Computed values

CaBiS2Br [C2/m] by PET-MAD-S 1.6+D3(BJ) (machine-learned potential) -> atomic volume 26.9 Å^3/atom
SnGe3Si6 [Imm2] by GFN1-xTB (tight binding) -> atomic volume 23.5 Å^3/atom
Nb4Ir [I4/m] by PET-OMat-S (machine-learned potential) -> atomic volume 17.5 Å^3/atom
Ti2GaO [R3m] by GGA-PBEsol -> atomic volume 12.5 Å^3/atom
TiRh2 [Cmmm], +1% biaxial strain in the (001) plane by DFT-LDA -> atomic volume 13.8 Å^3/atom
LuNi [Pm-3m] by GGA-PBEsol -> atomic volume 17.1 Å^3/atom
LaAgCdP2 [P3m1] by r²SCAN -> atomic volume 22.5 Å^3/atom
TaNi2 [Immm] by r²SCAN -> atomic volume 12.9 Å^3/atom; vs experiment: TaNi2 (I4/mmm): volume = 13.23 Å³/atom (diffraction)
TeSeO4 [C2221] by MS-B86bl -> atomic volume 15.9 Å^3/atom; vs experiment: TeSeO4 (P1): volume = 15.14 Å³/atom (diffraction)
ZrTi [P4/mmm] by EAM (force field) -> atomic volume 20.3 Å^3/atom
MgMoTeO6 [P312] by r²SCAN -> atomic volume 11.8 Å^3/atom; vs experiment: MgMoTeO6 (P21212): volume = 13.12 Å³/atom (296 K, diffraction)
Ba3In2O5Se [P4/mmm] by DFT-LDA -> atomic volume 18.0 Å^3/atom
InAl3N3Sb [Pm] by r²SCAN -> atomic volume 16.7 Å^3/atom
alpha-NiS by HSE -> atomic volume 13.0 Å^3/atom; vs experiment: volume = 13.60 Å³/atom (diffraction)
In5N2PAs2 [R3m] by HISS -> atomic volume 21.8 Å^3/atom
BrF5 [Cmc21], at 1.5 GPa by r²SCAN+D3(BJ) -> atomic volume 13.6 Å^3/atom
PtAgCu [I4mm] by AM05 -> atomic volume 14.3 Å^3/atom
MnV2S4 [P-1] by r²SCAN (remark: not the ground state) -> atomic volume 17.1 Å^3/atom
Pt3Se4Te2 [P-3m1] by vdW-DF2 -> atomic volume 26.5 Å^3/atom
SrBiSe3 [C2/m] by DFT-LDA -> atomic volume 31.4 Å^3/atom
Gd2MnCo2 [Immm] by GGA-PBEsol -> atomic volume 17.2 Å^3/atom
BaScZn [P4/mmm] by DFT-LDA -> atomic volume 26.6 Å^3/atom
Pb5S2Se3 [I4/mmm] by r²SCAN50 -> atomic volume 27.9 Å^3/atom
In4GaAsBi4 [Imm2] by r²SCAN -> atomic volume 35.1 Å^3/atom